Calculations on GeSi3 (P3m1) (at 4 GPa) with HSE06 yield a calculated smallest valence-to-conduction band gap at the same k-point of 1.539 eV. Calculations on WMoTe4 (P-3m1) with GLLB-SC yield a calculated smallest valence-to-conduction band gap at the same k-point of 1.201 eV. Calculations on NaTa<sub>3</sub>O<sub>8</sub> (Pmmn) (-1.2% [010] uniaxial strain) with HSE06@PBE yield a calculated smallest valence-to-conduction band gap at the same k-point of 5.064 eV. Calculations on AlBNAs (P-6m2) with r2SCAN0 (remark: doubtful: the k-mesh, or the interpolation on it, may be too coarse) yield a calculated smallest valence-to-conduction band gap at the same k-point of 1.832 eV. Calculations on MgSn<sub>2</sub>O<sub>3</sub> (P2<sub>1</sub>/m) with HSE06@PBE yield a calculated smallest valence-to-conduction band gap at the same k-point of 1.989 eV. Calculations on ordered Mg<sub>0.5</sub>Hg<sub>0.5</sub>Se<sub>0.5</sub>Te<sub>0.5</sub> (Pmm2) with PBE0 yield a calculated smallest valence-to-conduction band gap at the same k-point of 1.742 eV. Calculations on GeBi<sub>2</sub>Sb<sub>2</sub>Te<sub>7</sub> (P3m1) (-1.5% (0001) biaxial strain) with HSE06@PBE (remark: doubtful: the step to a band edge, which was taken from another method's bands, may not hold here) yield a calculated smallest valence-to-conduction band gap at the same k-point of 0.510 eV. With HSEsol, we obtain for ordered In<sub>1.5</sub>Ga<sub>0.5</sub>O<sub>3</sub> (R3) (+1.2% (0001) biaxial strain) a calculated smallest valence-to-conduction band gap at the same k-point of 2.582 eV. With WC, we obtain for ordered Hg<sub>0.25</sub>Zn<sub>0.75</sub>S (Pm) (at 4.5 GPa) a calculated smallest valence-to-conduction band gap at the same k-point of 1.229 eV. Calculations on M'-type lutetium orthotantalate (at 5 GPa) with revPBE yield a calculated smallest valence-to-conduction band gap at the same k-point of 4.356 eV. When ZrO2 (P21/c) is measured, the smallest direct gap is 5.3 eV (monoclinic, electron energy loss spectroscopy). Calculations on monoclinic zirconium oxide (P2<sub>1</sub>/c) with PBE0 yield a calculated smallest valence-to-conduction band gap at the same k-point of 6.065 eV. With PBE, we obtain for a sheet of tin(II) selenide a calculated smallest valence-to-conduction band gap at the same k-point of 1.093 eV. Calculations on MgGaAlSe4 (I-4) with GW (G0W0 from PBE) yield a calculated smallest valence-to-conduction band gap at the same k-point of 3.608 eV. With LDA, we obtain for CsNaGe2Br6 (Pm) a calculated smallest valence-to-conduction band gap at the same k-point of 2.914 eV. Calculations on SrMgFeH<sub>6</sub> (F-43m) with GW (G0W0 from PBE) yield a calculated smallest valence-to-conduction band gap at the same k-point of 2.461 eV. In the lab, C (diamond, Fd-3m) shows a smallest direct gap of 7.3 eV. Calculations on rhombohedral graphite (C) (R-3m) (started as R-3m (form 1)) with r2SCAN+rVV10 (remark: doubtful: the gap is so narrow that the bands may be crossed or inverted) yield a calculated smallest valence-to-conduction band gap at the same k-point of 0.031 eV. Experiment gives CsI (B2 (CsCl type), Pm-3m) a band gap of 6.4 eV (at zero pressure). With GW (G0W0 from PBE), we obtain for caesium iodide (Pm-3m) (lattice parameters set to CsBr values) a calculated smallest valence-to-conduction band gap at the same k-point of 5.764 eV. With r2SCANh, we obtain for CaSrTi2O6 (Pmm2) (+1.5% uniaxial strain along [100]) a calculated smallest valence-to-conduction band gap at the same k-point of 3.524 eV. In the lab, unstrained BAs (zinc blende, F-43m) shows a smallest direct gap of 4.12 eV (300 K, spectroscopic ellipsometry). With HSE06@PBE, we obtain for wurtzite boron monoarsenide (P6<sub>3</sub>mc) (+2.4% (0001) biaxial strain) a calculated smallest valence-to-conduction band gap at the same k-point of 2.380 eV. Calculations on CdSnGe<sub>2</sub>O<sub>7</sub> (C2) with HSE06@PBE yield a calculated smallest valence-to-conduction band gap at the same k-point of 3.843 eV. Calculations on HfGeO4 (P-4m2) with MS2 yield a calculated smallest valence-to-conduction band gap at the same k-point of 1.371 eV. With HSE06, we obtain for BaPbTi<sub>2</sub>O<sub>6</sub> (Amm2) a calculated smallest valence-to-conduction band gap at the same k-point of 3.752 eV. With HSE06@PBE, we obtain for marcasite ruthenium diphosphide (+3% [100] uniaxial strain) a calculated smallest valence-to-conduction band gap at the same k-point of 1.639 eV. With HSE06, we obtain for ScGaAlN<sub>3</sub> (Imm2) (+2% (001) biaxial strain) a calculated smallest valence-to-conduction band gap at the same k-point of 3.209 eV. Calculations on LiGaSiO<sub>4</sub> (C2/m) (at 8 GPa) with PBEsol yield a calculated smallest valence-to-conduction band gap at the same k-point of 4.015 eV. With HSEsol, we obtain for ordered Ga<sub>0.5</sub>Al<sub>0.5</sub>N (Cm) a calculated smallest valence-to-conduction band gap at the same k-point of 3.994 eV. With PBE, we obtain for YInAl2N4 (Pmm2) a calculated smallest valence-to-conduction band gap at the same k-point of 1.301 eV. With HSE06, we obtain for Y<sub>3</sub>GaN<sub>4</sub> (P3m1) a calculated smallest valence-to-conduction band gap at the same k-point of 2.181 eV. With PBE0@PBE, we obtain for PbCdSSe (Pmm2) a calculated smallest valence-to-conduction band gap at the same k-point of 2.582 eV. Calculations on ordered Mg<sub>0.5</sub>Cd<sub>0.5</sub>Sn<sub>0.5</sub>Ge<sub>0.5</sub>O<sub>3</sub> (R3) with GW (G0W0 from PBE) yield a calculated smallest valence-to-conduction band gap at the same k-point of 3.245 eV. Calculations on ordered Cd<sub>0.75</sub>Zn<sub>0.25</sub>Se (P3m1) ((0001) biaxial strain, ε<sub>∥</sub> = -2.25%, ε<sub>⊥</sub> = 0) with HSE06@PBE yield a calculated smallest valence-to-conduction band gap at the same k-point of 1.554 eV. With PBEsol, we obtain for Cs<sub>2</sub>Pd<sub>2</sub>PtS<sub>4</sub> (Fmmm) a calculated smallest valence-to-conduction band gap at the same k-point of 1.381 eV.